According to mBEEF, AlPOTe2Se (space group P1) has a hole conductivity effective mass (directional harmonic mean) of 1.120 mₑ and an AlPOSe₃–AlPOTe₃ mixing energy (P1 endmembers as reference) of 7.554 meV atom⁻¹.
According to MS2, Ca₂Cu₃Si (space group R3̄m) has an electronic density of states near the Fermi level (within about 0.2 eV) of 0.449 states/eV per atom.
According to CHGNet 0.3.0 (machine-learned potential), FeTaF₆ (space group Fm3̄m) (+1% [001] uniaxial strain) has a lowest optical-branch frequency at the BZ center (negative for an imaginary mode) of -59.94 cm^-1.
At the DFT-r2SCAN level, Cu2GeSTe2 (space group Imm2) (+3% uniaxial strain along [001], other dimensions held) shows an average distance from each atom to its closest neighbor of 2.410 Å, a minimum first-shell distance around Cu of 2.284 Å and a largest Cu–ligand distance in the first coordination shell of 2.284 Å.
At the DFT-r2SCAN level, Cu₃VSe₃Te (space group R3m) (remark: without LO-TO splitting) shows a maximum zone-center phonon frequency (no LO-TO splitting) of 346 cm^-1.
According to DFT-r2SCAN, Ta₂FeCoPd₄ (space group Cmmm) (remark: without LO-TO splitting) has a maximum zone-center phonon frequency (no LO-TO splitting) of 251 cm^-1.
According to GW (G0W0@r2SCAN), Ba₂ZnO₃ (space group Pnma) (same cell size and shape as Sr₂ZnO₃) has a theoretical minimum direct energy gap of 4.306 eV.
According to DFT-HSE06, VTiGe (space group P6̄2m) has an electronic density of states near the Fermi level (within about 0.2 eV) of 0.514 states/eV per atom.
At the PET-OMat-S (machine-learned potential) level, Sr₂ZnN₂ (space group C2/m) shows a V/N of 19 Å3/atom. As measured, Sr2ZnN2 (I4/mmm) has a volume of 19.24 Å³/atom (diffraction).
According to PET-OMAD-S (machine-learned potential), HfPd2 (space group Immm) (on the lattice of TaPd2) has a lowest optical-branch frequency at the BZ center (negative for an imaginary mode) of 115.0 cm^-1.
According to DFT-HSE06, Mg7Zn (space group Fm-3m) (remark: doubtful: the k-mesh, or the interpolation on it, may be too coarse) has an electronic density of states near the Fermi level (within about 0.2 eV) of 0.413 states/eV per atom.
According to rVV10, Ge₃S₅Se (space group Cm) has a V/N of 21 Å3/atom.
According to rVV10, SnGe₅P₆ (space group Cm) has a bulk modulus of 40 GPa.
At the vdW-DF-cx level, Mg₆ZnO₇ (space group I4/mmm) shows a hole conductivity effective mass (directional harmonic mean) of 0.827 mₑ.
At the DFT-PBEsol level, CsTaOCl₄ (space group C2) shows an E_f of -1.9 eV per atom.
At the DFT-PBEsol level, SnHg2Se2Te (space group Imm2) (remark: without LO-TO splitting) shows a maximum zone-center phonon frequency (no LO-TO splitting) of 172 cm^-1.
According to DFT-HSE06, TaNbMo₆ (space group Amm2) has an electronic density of states near the Fermi level (within about 0.2 eV) of 0.367 states/eV per atom.
At the DFT-r2SCAN level, Ba₂Ca₄HfO₈ (space group I4/mmm) shows an average electron effective mass of 0.62 mₑ.
According to DFT-r2SCAN, geikielite (MgTiO₃) (space group R3̄) has a Voigt–Reuss–Hill shear modulus of 97.23 GPa, a VRH-averaged elastic modulus E of 247.8 GPa, a C11 of 349.3 GPa, a C12 of 147.6 GPa, a C13 of 95.74 GPa and a C33 of 289.6 GPa.
According to DFT-HSE06, Ba₂SrNP (space group P4/mmm) has an average electron effective mass of 0.21 mₑ.
According to MACE-MPA-0 (machine-learned potential), CuHg₂InTe₄ (space group Cm) (biaxially strained by +3.6% in the (010) plane) has a lowest optical-branch frequency at the BZ center (negative for an imaginary mode) of 19.93 cm^-1.
According to DFT-HSE06, Ba₃SrAg₄S₆ (space group Cm) has a crystallographic density D_x of 5.279 g/cm^3, an average distance from each atom to its closest neighbor of 2.758 Å, an a of 15.76 Å, a b of 4.239 Å, a length of lattice vector c of 12.52 Å and an angle between the a and c axes of the conventional cell of 122.4 deg.
According to DFT-HSE06, LiYCu₄ (space group F4̄3m) (remark: without LO-TO splitting) has a maximum zone-center phonon frequency (no LO-TO splitting) of 315 cm^-1.
At the DFT-PBEsol level, K2NiF4-type Ca₂SiO₄ (under uniaxial strain of +2.4% in the [110] direction, other dimensions fixed) shows a lowest optical-branch frequency at the BZ center (negative for an imaginary mode) of 170.0 cm^-1, an average electronic part of the relative permittivity of 3.800 and a static refractive index n(0) averaged over directions of 1.949. In experiments on unstrained Ca2SiO4 (larnite), the refractive index is 1.715 (at 589 nm, single tabulated value).
According to TASK, Ba₆Bi₃IBr₂ (space group C2/m) (same cell size and shape as Sr₆Bi₃IBr₂) has a theoretical electronic band gap of 1.5 eV.
At the DFT-PBEsol level, MgMoIr₂ (space group P4/mmm) shows a C13 of 153.7 GPa, a C33 of 251.4 GPa, a C44 of 148.4 GPa, a direction-averaged Drude plasma frequency of 6.731 eV, a ħω_p,ab of 6.653 eV and a ħω_p,c of 6.885 eV.
At the DFT-r2SCAN level, Na₃MoO₃F₃ (space group R3) (remark: without LO-TO splitting) shows a maximum zone-center phonon frequency (no LO-TO splitting) of 920 cm^-1.
At the HSEsol level, MoPd₂Ir (space group Cmcm) shows a bulk modulus of 289 GPa.
At the mBEEF level, Ba2MgIn3 (space group Cm) (-0.75% biaxial strain in the (001) plane) shows an electronic density of states near the Fermi level (within about 0.2 eV) of 0.485 states/eV per atom.
According to DFT-PBEsol, MgCdS₂ (space group P1) has an E_f of -1.0 eV per atom.
At the DFT-r2SCAN level, AgInCl₄ (space group I4̄) (pressure: 3 GPa) shows a V/N of 25 Å3/atom.
According to DFT-r2SCAN, AlB2-type WB₂ has a V/N of 9 Å3/atom. Experimentally, it has a volume of 8.03 Å³/atom (diffraction).